NbTa2N3 in R32, No. 155, (0001) in-plane biaxial strain of +1.2%
functional: r²SCAN
volume: 11 Å^3/atom

Ga2Y in P6/mmm, No. 191
functional: r²SCAN+SOC
volume: 21 Å^3/atom
measured: volume 21.05 Å³/atom (diffraction)